Computed values

Formula	Symmetry	System	experiment	Method	Remark	Result
ordered NiSn1.25Ge0.75	P-43m, cubic	+1.6% uniaxial deformation along [001]	-	HISS	-	volume 18.0 Å³ per atom
InIr2Y2	Immm, orthorhombic	+3% biaxial (100) strain at constant perpendicular cell length	-	HSE06	without LO-TO splitting	top optical phonon 174 cm⁻¹
Nb5TaC6	P-6, hexagonal	-	-	PET-OMAD-S (machine-learned potential)	-	elastic Debye temperature 544.8 K
ordered Mg0.5Zn0.5Se0.5Te0.5	Cc, monoclinic	-	-	r2SCAN+D3(BJ)+SOC	-	mean electron mass 0.17 electron masses
CdO	R3m, rhombohedral	+2% [0001] uniaxial strain, lateral dimensions fixed	unstrained CdO (rocksalt, Fm-3m): highest zone-centre phonon = 262 cm⁻¹ (infrared measurements)	PBEsol	without LO-TO splitting	top optical phonon 440 cm⁻¹
SnZrSiGeO7	P1	-	-	HSE03	-	bulk modulus 112 GPa
Rb2SrSnTe4	I-42m	-	-	MS2	-	calculated smallest direct gap 1.630 eV
Cu2O	Pn-3m	+3% biaxial strain in the (111) plane, other dimensions held	unstrained Cu2O (Pn-3m): band gap = 2.0 eV (0 K)	SCAN+rVV10	-	calculated band gap 0.66 eV
Sn8AgCu	C222, orthorhombic	-	-	MACE-MPA-0 (machine-learned potential)	without LO-TO splitting	top optical phonon 132 cm⁻¹
KScIn2I5Cl	P1	-	-	PBEsol	-	volume 40.2 Å³ per atom
CsRb2AuF4	Imm2	-	-	r2SCAN+D3(BJ)	-	calculated band gap 1.51 eV
CuAuCs4As2	C2/m, monoclinic	at 4 GPa	-	r2SCAN	-	lowest optical phonon at the zone centre (negative if imaginary) 45.03 cm⁻¹